We ran r2SCAN+rVV10 on RbNaTiO3 (space group Cmcm) and found that its magnetic moment is 0.00 μ_B/atom.
When (H3O)ReO4 (space group P41) is calculated with r²SCAN, the ε_elec from r2SCAN is 2.80.
When ordered Sn₀.₅Si₀.₅F₃ (space group P1) is calculated with r²SCAN, the static dielectric constant κ is 28.3.
When Zr₂CdC (space group P6₃/mmc) is calculated with r²SCAN, the mean atomic volume is 18.4 Å³/atom.
When lead telluride (PbTe) (space group R-3m) is calculated with r²SCAN, the mean atomic volume is 39.3 Å³/atom. Experimentally, PbTe (Fm-3m) has a volume of 33.90 Å³/atom (diffraction).
We ran r²SCAN on KZnVO₄ (space group Cc) and found that its density is 3.21 g/cm^3, its formation energy ΔEcp relative to the most competing phases is 7 meV per atom and its cohesion energy is 4.92 eV atom⁻¹.
When ThGa₃ (space group Pm-3m) is calculated with r²SCAN, the heat of formation is -0.47 eV atom⁻¹.
We ran r²SCAN on AgSn₅As₃P (space group R3m) and found that its hyperbolic window width ΔE is 0.00 eV, its chroma C* is 3, its color coordinate L* is 88, its CIELAB a* is 0.00, its CIE 1976 colour parameter b* is -3 and its minimum principal-axis plasma energy ħω_p,min is 4.78 eV.
We ran r2SCAN+rVV10 on K₂CuAs (space group Cmcm) (remark: without LO-TO splitting) and found that its highest phonon wavenumber at q = 0 (without LO–TO splitting) is 283 cm⁻¹.
We ran PBEsol with the coupling to phonons on ThSi (space group Pnma) and found that its electronic specific heat coefficient γ is 4.44 mJ/(mol K²).
When Na5Sb4 (space group I4/mmm) is calculated with r2SCAN+rVV10, the calculated energy band gap is 0.00 eV.
When Ca₃MgTiN₄ (space group Pnna) is calculated with r2SCAN with independent particles and HSE06's gap, the electronic contribution to the relative permittivity at the independent-particle level is 5.24, the Abbe number is 14.9, the polarization anisotropy of the absorption onset is 0.40 eV and the optical absorption coefficient α at 589 nm is 0.00 per μm.
When LuAuO₂ (space group P6₃/mmc) is calculated with r²SCAN, the heat of formation is -2.42 eV atom⁻¹.
When CsIBr2 (space group Pbam) is calculated with r2SCAN+rVV10, the calculated lowest direct bandgap is 2.06 eV.
When Li2GeSe3 (space group Cmc21) is calculated with r²SCAN, the density is 3.74 g/cm^3, the formation energy ΔEcp relative to the most competing phases is 2 meV per atom and the cohesion energy is 3.34 eV atom⁻¹.
When ThSnTe₄ (space group Cmc2₁) is calculated with rev-vdW-DF2, the magnetic moment is 0.00 μ_B/atom.
When NaTiON (space group Pmmn) (gap: HSE06, wavelength: 589, thickness: 500) is calculated with r2SCAN with independent particles and HSE06's gap, where absorption reaches 1 per μm, the photon energy at which the absorption coefficient reaches 1 μm⁻¹ is 1.49 eV.
We ran r²SCAN on ZrCu₂Be₃ (space group R3m) and found that its heat of formation is -0.06 eV atom⁻¹.
We ran r²SCAN on Pd4BiAs3 (space group Imm2) and found that its magnetic moment is 0.00 μ_B/atom.
We ran r2SCAN+rVV10 on KLiBr2 (space group Fd-3m) and found that its heat of formation is -1.81 eV atom⁻¹.
When NaPt₃AlGe (space group Imm2) is calculated with r2SCAN, for the best-conducting or the mean polarisation, the lowest plasmon excitation energy (polarization-averaged or polarized along the best-conducting direction) is 17.13 eV.
We ran r²SCAN on K3NbS4 (space group I-43m) and found that its mean atomic volume is 29.2 Å³/atom.
We ran r2SCAN+rVV10 on NaSn₂(AsO₄)₃ (space group R-3c) and found that its heat of formation is -1.63 eV atom⁻¹.
When LiBiO₂ (space group Ibam) is calculated with r²SCAN, the me* is 0.35 mₑ.